Computed values

| compound | symmetry | system | experiment | theory | remark | result |
|---|---|---|---|---|---|---|
| NbO2 | P42/mnm, tetragonal | constrained to the VO2 lattice | - | PBE | - | density of states within about 0.2 eV of the Fermi level 0.508 states/eV per atom |
| PdBe5 | F-43m, cubic | -1% isotropic strain within the (110) plane | - | PET-OMat-S (machine-learned potential) | - | energy relative to the unstrained cell 2.035 meV/atom; mean in-plane stress, positive in tension -3.716 GPa |
| Li2CuO2 | C2/c | -0.5% uniaxial strain along [100] | - | PBEsol | - | density of states within about 0.2 eV of the Fermi level 0.686 states/eV per atom; energy relative to the unstrained cell 0.087 meV/atom; uniaxial stress, positive in tension -0.583 GPa |
| 1T-PtSe2 | P-3m1 | +1% biaxial strain in the (0001) plane | - | PBE+D3(BJ) | - | strain normal to the (0001) plane -1.342 % |
| thortveitite-type In2Ge2O7 | C2/m | - | band gap 4.43 eV | HSE06@PBE | doubtful: the k-points may have missed a band edge, or a crossing of bands | calculated band gap 3.76 eV |
| GeSi11 | R3, rhombohedral | - | - | GFN1-xTB (tight binding) | - | lowest optical phonon at the zone centre (negative if imaginary) 83.56 cm⁻¹ |
| Hf2Zr3N5 | R-3m | - | - | PET-MAD-S 1.6 (machine-learned potential) | - | shear modulus (Hill average) 131.2 GPa; Young's modulus (Hill average) 327.0 GPa; elastic constant C11 379.8 GPa; elastic constant C12 113.6 GPa; elastic constant C13 150.6 GPa; elastic constant C33 341.1 GPa |
| ordered Cd0.5Hg0.5S | P3m1, trigonal | (10-10) plane strained biaxially by +2.4%, remaining dimensions unchanged | - | HSE06@PBE | - | calculated band gap 0.98 eV |
| CSn5 | P3m1, trigonal | - | - | RPBE | - | density of states within about 0.2 eV of the Fermi level 0.295 states/eV per atom |
| AlRh | Pm-3m, cubic | constrained to the NiAl lattice | - | MACE-MPA-0 (machine-learned potential) | - | longitudinal speed of sound in a polycrystal 7.930 km/s; transverse speed of sound in a polycrystal 4.317 km/s; elastic Debye temperature 626.2 K |
| ordered Sn0.5Si0.5O2 | I-4, tetragonal | - | - | HSE06@PBE | - | calculated smallest direct gap 5.373 eV |
| ordered LiTa0.5Nb0.5O3 | Pmm2, orthorhombic | [010]–[001] shear strain: +1.2% | - | PBEsol | - | calculated smallest direct gap 1.981 eV |
| ordered InP0.25As0.5Sb0.25 | Amm2, orthorhombic | - | - | PBEsol | - | density 5.454 g/cm³; mean distance to the nearest neighbour 2.615 Å; lattice constant a 4.340 Å; lattice constant b 8.702 Å; lattice constant c 12.28 Å; mean distance from the In site to its 4 nearest neighbours 2.663 Å |
| Ag | - | - | Poisson's ratio 0.37 (fcc, 298 K), longitudinal speed of sound 3650 m/s (298 K), transverse speed of sound 1.59 km/s (293 K, isotropic solid), Debye temperature 225 K (fcc) | r²SCAN | - | Poisson's ratio (Hill average) 0.368; longitudinal speed of sound in a polycrystal 3.747 km/s; transverse speed of sound in a polycrystal 1.714 km/s; elastic Debye temperature 222.3 K |
| 39R-SiC | R3m, rhombohedral | +1.5% isotropic strain within the (0001) plane | unstrained SiC (alpha, wurtzite, P63mc): hole mass 1 m_e (300 K) | GFN1-xTB (tight binding) | - | hole mass (harmonic mean over directions) 0.748 m_e |
| ordered Ga0.5Al0.5N | R3m, rhombohedral | +0.75% uniaxial strain parallel to [11-20] | - | PBE0@PBE | - | calculated smallest direct gap 4.614 eV |
| SrLi4Se2I2 | P4/mmm, tetragonal | - | - | PET-OMat-S (machine-learned potential) | - | formation energy -1.37 eV/atom |
| InP | - | -0.75% uniaxial strain parallel to [110] | unstrained InP (F-43m): volume 25.03 Å³/atom (diffraction) | LDA | - | volume 24.5 Å³/atom |
| A-type Y2O3 | P-3m1, trigonal | [11-20]–[0001] shear strain: +4.5% | - | SevenNet-l3i5 (machine-learned potential) | - | energy relative to the unstrained cell 6.348 meV/atom; shear stress 3.245 GPa |
| Ru4Ni3 | I4/mmm, tetragonal | - | - | PBEsol | - | formation energy 0.12 eV/atom |
| Pb5C4Ge | P3m1, trigonal | - | - | PBEsol | - | volume 20.7 Å³/atom |
| spinel ZnGa2O4 | Fd-3m | - | bulk modulus 233 GPa (spinel) | r²SCAN | - | bulk modulus 198 GPa |
| BiAsSeTe2 | R3m, rhombohedral | constrained to the BiSbSeTe2 lattice | - | PET-OMat-S+D3(BJ) (machine-learned potential) | - | lowest optical phonon at the zone centre (negative if imaginary) 29.61 cm⁻¹ |
| MoRu | R-3m | - | - | rSCAN | doubtful: it includes the strain energy of another functional's geometry | energy relative to the P-3m1 structure 10.25 meV/atom |
| SnHfZn2O6 | R3, rhombohedral | - | - | PBEsol | - | bulk modulus 185 GPa |
| CsRbSnF6 | P3m1 | -1% biaxial strain in the (10-10) plane | - | PBEsol | - | mean electron effective mass 0.66 m_e |
| Ga5P3As2 | R3m | +1% uniaxial strain along [0001] | - | PBEsol | - | energy relative to the unstrained cell 0.886 meV/atom; uniaxial stress, positive in tension 1.470 GPa |
| TiWRuPt | P4mm | - | - | PBE | - | resistivity times mean free path, ρλ (in the basal plane) 9.080 10⁻¹⁶ Ω m²; resistivity times mean free path, ρλ (along c) 20.51 10⁻¹⁶ Ω m² |
| Ti4C3N | Pm-3m, cubic | - | - | r²SCAN | - | formation energy -1.30 eV/atom |
| InAgTe2 | P4/mmm, tetragonal | - | InAgTe2 (I-42d): formation enthalpy -123 kJ/mol | r2SCAN+D4 | - | formation energy -0.24 eV/atom |
| ordered TiMo0.5W1.5Al5 | P4mm, tetragonal | - | - | PET-MAD-S 1.6 (machine-learned potential) | - | elastic constant C11 143.4 GPa; elastic constant C12 175.9 GPa; elastic constant C13 80.83 GPa; elastic constant C33 253.5 GPa; elastic constant C44 85.75 GPa |
| ordered Mg0.5Cd0.25Hg0.25Te | Cm, monoclinic | -1% isotropic strain within the (010) plane | - | PBE | - | hole mass (harmonic mean over directions) 0.261 m_e; energy relative to the unstrained cell 1.330 meV/atom; mean in-plane stress, positive in tension -0.570 GPa |